DFT results

optB88-vdW predicts that AuSn₃ (P4/mmm, no. 123) (remark: doubtful: it includes the strain energy of another functional's geometry) has a formation energy per atom of 0.1 eV per atom.

WC predicts that Cu3Au-type TiPt₃ (-0.5% biaxial strain parallel to (110)) (remark: doubtful: the k-mesh, or the interpolation on it, may be too coarse) has a density of states within about 0.2 eV of the Fermi energy of 0.363 states/eV per atom.

rev-vdW-DF2 predicts that a nanosheet of TaWMoS₆ (ε_biax = +2.4% in plane) has a density of states within about 0.2 eV of the Fermi energy of 0.254 states/eV per atom.

PBE0@PBE predicts that α-Si3N4 (P31c) (-2.4% biaxial strain in the (0001) plane) has a calculated VBM–CBM gap of 7.3 eV. In experiments on unstrained Si3N4 (P31c), the optical gap is 5.6 eV (powder, diffuse reflectance edge).

PET-OMat-S (machine-learned potential) predicts that ordered W₀.₂₅Mo₀.₇₅N (P-6m2, no. 187) has a frequency of the lowest Γ-point optical mode (negative values denote imaginary frequencies) of 58.04 1/cm.

DFT-r2SCAN predicts that rocksalt hafnium monocarbide (Fm-3m, no. 225) has a V/N of 12 A^3/atom.

PET-OMat-S+D3(BJ) (machine-learned potential) predicts that TaVMo₂O₁₁ (R3m, no. 160) (remark: without LO-TO splitting) has a highest phonon wavenumber at q = 0 (without LO–TO splitting) of 993 1/cm.

DFT-r2SCAN gives Hf₂ZrTiO₈ (P2, no. 3) a calculated smallest direct gap of 3.468 eV.

PBE+D3(BJ) predicts that ReSSe (P-6m2, no. 187) has a frequency of the lowest Γ-point optical mode (negative values denote imaginary frequencies) of 28.73 1/cm.

HSE06@PBE gives InAl₂P₃ (P3m1, no. 156) a calculated VBM–CBM gap of 2.0 eV.

DFT-PBEsol predicts that BaPbHf₂O₆ (P4/mmm, no. 123) (+5.4% shear, axes [100] and [001]) (remark: doubtful) has a hole effective mass mh* harmonically averaged over directions of 1.478 m0.

DFT-PBE predicts that La₄Zr₃O₁₂ (R-3, no. 148) (+1.6% biaxial strain parallel to (10-10)) (remark: doubtful) has a hole effective mass mh* harmonically averaged over directions of 1.231 m0.

GW (G0W0@PBE) predicts that RbF (P63/mmc) has a calculated VBM–CBM gap of 8.2 eV. When RbF (rock salt, Fm-3m) is measured, the band gap is 10.3 eV (mostly low-temperature values).

PBE+D3(BJ) predicts that ordered Hf₀.₅Ti₀.₅S₂ (P2/m, no. 10) (+0.75% shear, axes [010] and [001]) has a mean nearest-neighbour distance of 2.447 Å, a minimum distance from S to its nearest neighbors of 2.433 Å and a maximum first-shell bond length around sulfur of 2.518 Å.

DFT-PBE predicts that a nanosheet of ordered Hf₀.₂₅Zr₀.₇₅S₂ has a hole effective mass mh* harmonically averaged over directions of 0.263 m0.

SevenNet-l3i5 (machine-learned potential) predicts that Hf₄CN₃ (Pmmm, no. 47) (uniaxially strained by -1.2% along [001]) has a V/N of 12 A^3/atom.

DFT-PBE gives Rb2Na2Se3S3 (Cm) a V/N of 29 A^3/atom.

PET-OMat-S (machine-learned potential) gives CuAl₇ (R-3m, no. 166) a formation energy per atom of 0.0 eV per atom.

DFT-PBEsol predicts that Mg₄SSe₂Te (Pm, no. 6) has a bulk modulus B0 of 46 GPa.

PBE+D3 predicts that Ge₂CO₂ (I-4m2, no. 119) has a single-crystal elastic constant C13 of 36.49 GPa, a single-crystal elastic constant C33 of 66.06 GPa and a single-crystal elastic constant C44 of 31.20 GPa.

GW (G0W0@PBE) predicts that BaSn₃O₄ (Cm, no. 8) has a calculated VBM–CBM gap of 1.2 eV.

AM05 gives Si₈CGe₇ (C2, no. 5) (remark: doubtful: it includes the strain energy of another functional's geometry) a formation energy per atom of 0.1 eV per atom.

MACE-MPA-0 (machine-learned potential) gives CoFeNi (P3m1) (remark: without LO-TO splitting) a highest phonon wavenumber at q = 0 (without LO–TO splitting) of 222 1/cm.

LAK predicts that FePtNi2 (P-6m2) (+2.4% uniaxial strain along [1-100]) has a total magnetic moment per atom of 1.2 Bohr magnetons per atom.